Simulation summary

crystal	symmetry	system	theory	remark	result	observed
Li2BaNb2O7	I4/mmm	neutral niobium-on-lithium antisite (NbLi), supercell of 24 atoms	DD-RSH-CAM	doubtful	total spin magnetic moment of the cell 0.000 μ_B; largest local spin magnetic moment μ_spin 0.000 μ_B	-
palladium silicide (Pd2Si)	P4/nmm	-	DFT-r2SCAN	-	V/N 14.6 Å^3/atom	Pd2Si (P-62m): volume = 13.94 Å³/atom (diffraction)
In2BNP2	P3m1	germanium incorporated on the boron sublattice (GeB), 1/4 substitution	DFT (LDA)	doubtful: it includes the strain energy of another functional's geometry	substitutional energy 0.35 eV	-
RhNi3(100) slab	I4/mmm	3.5 Å thick film	DFT-PBEsol	-	net magnetic moment μ 0.84 μB per atom	-
BaPdSn	P213	neutral palladium-site vacancy (VPd), 24-site supercell, all Δμ = 0 relative to the elemental phases	DFT-PBEsol	-	defect formation energy 1.11 eV	-
HfTaSe	P4/nmm	-	r2SCAN+D3(BJ)	-	length of lattice vector a 3.486 Å; lattice parameter c 9.733 Å; crystal density 12.31 g/cm^3; mean NN distance 2.739 Å; mean nearest-neighbour (NN) distance of selenium for a coordination number of 5 2.720 Å	-
UCuGe	P-6m2	-	DFT-r2SCAN	-	N(E) within ~0.2 eV of E_F 1.322 states/eV per atom; Fermi-surface average of v_F 1.267 10⁵ m/s; electron spin polarization in an energy window around E_F 83.85 %; largest local spin magnetic moment μ_spin 2.449 μ_B	-
IrCu3	P4/nmm	-	DFT-r2SCAN	-	E_form 0.04 eV atom⁻¹	-
Y5Te(110) slab	P4/mmm	8.0 Å thick film	DFT (LDA)	doubtful: it includes the strain energy of another functional's geometry	surface formation energy 1.01 J/m2	-
TlCuF3	I4/mcm	(100) surface, 5.9 Å film	DFT (LDA)	doubtful: it includes the strain energy of another functional's geometry	surface formation energy 0.42 J/m2	-
Ti3Ag(100) slab	P4/nmm	5.7 Å thick film	DFT-PBEsol	doubtful: the cells may differ in a second way, such as a distortion that only some of them made, so their differences needn't come from the stated change	surface formation energy 1.89 J/m2	-
Hf2CoSn	P21/m	(100) surface, 10.9 Å film	PET-OMat-S (machine-learned potential)	-	surface formation energy 1.14 J/m2	-
wurtzite zinc selenide	P63mc	chromium incorporated on the zinc sublattice (CrZn), 1/18 substitution	DFT-PBEsol	-	total spin magnetic moment of the cell 4 μ_B; largest local spin magnetic moment μ_spin 3.428 μ_B	-
Au4CuGa2	Pbam	-	DFT-PBEsol	-	lowest zone-center optical phonon frequency (negative if imaginary) 27.55 cm⁻¹	-
ordered Mg0.5Hg0.5Te	C2/c	selenium incorporated on the tellurium sublattice (SeTe), 1/16 substitution	PBE0	-	calculated largest energy gap near the Fermi level 2.775 eV; calculated electronic gap between occupied and empty levels 2.775 eV	-
Cu2ZnO4	R3m	-	r2SCAN+rVV10	-	N(E) within ~0.4 eV of E_F 0.648 states/eV per atom	-
Zr6FeGaSn	P-6	-	DFT (LDA)	doubtful: it includes the strain energy of another functional's geometry	mixing energy relative to Zr6FeGa2 and Zr6FeSn2 in the P-62m structure 1.792 meV/atom	-
Sc4Rh3Cu(110) slab	P4/mmm	6.7 Å thick film	DFT-r2SCAN	-	mean NN distance 2.700 Å; distance between the top and bottom atomic planes of the slab 4.643 Å; shortest interatomic distance 2.606 Å	-
LaPdHg(10-10) slab	P-62m	6.7 Å thick film	PET-OMAD-S (machine-learned potential)	-	surface formation energy 1.05 J/m2	-
TiTeSe4O12	P-1	-	DFT-PBEsol	-	strong-absorption onset (α = 10 μm⁻¹) 2.995 eV; reflectance at 589 nm 21.01 %; index of refraction n for 589 nm light 2.685; absorption index k at 589 nm 0.128; index of refraction n for 193 nm light 1.700; absorption index k at 193 nm 1.330	-
Bi2Se2Te	-	2D sheet	r2SCAN+rVV10	doubtful	CBM depth below vacuum 4.46 eV	-
TaNbC	P3m1	-	r2SCAN+SOC	-	E_form -0.68 eV atom⁻¹	-
Ga3Al3N5P	Pm	-	BEEF-vdW	-	calculated electronic gap between occupied and empty levels 0.000 eV	-
Cu3AsSe4	P-43m	phosphorus incorporated on the arsenic sublattice (PAs), 1/8 substitution	DFT (LDA)	-	N(E) within ~0.4 eV of E_F 0.449 states/eV per atom	-
Nb4Sn3	I4/mmm	neutral niobium-site vacancy (VNb) (10-fold site), supercell of 35 atoms	r2SCAN+SOC	-	N(E) within ~0.4 eV of E_F 0.546 states/eV per atom	-
Ca2AuGa	P4/mmm	-	DFT (LDA)	doubtful: it includes the strain energy of another functional's geometry	E_form -0.64 eV atom⁻¹	-
ordered Sn0.75Si0.25O2	Immm	neutral tin-site vacancy (VSn) (site 1 of 2), supercell of 36 atoms	DFT-PBEsol	-	total spin magnetic moment of the cell 4 μ_B; largest local spin magnetic moment μ_spin 0.547 μ_B	-
Mg2MnIBr5	Cm	-	evGW0@r2SCAN	-	calculated bandgap 5.56 eV	-
Ag2CrGaF8	Cmmm	-	DFT-PBEsol	without LO-TO splitting	ω_max(Γ) 549 cm⁻¹	-
phenacite-type germanium nitride	-	ruthenium incorporated on the germanium sublattice (RuGe), 1/12 substitution	DFT (LDA)	-	calculated electronic gap between occupied and empty levels 0.511 eV	-
thenardite-type cadmium orthosilicate(001) slab	-	14.8 Å thick film	MS-B86bl	doubtful: it includes the strain energy of another functional's geometry	surface formation energy 0.67 J/m2	-
MnCo2Al3	P4/mmm	neutral aluminum-site vacancy (VAl) (14-fold site), supercell of 24 atoms	DFT-PBEsol	-	N(E) within ~0.4 eV of E_F 0.545 states/eV per atom; electron spin polarization in an energy window around E_F -23.38 %; total spin magnetic moment of the cell 8.9 μ_B; largest local spin magnetic moment μ_spin 2.313 μ_B	-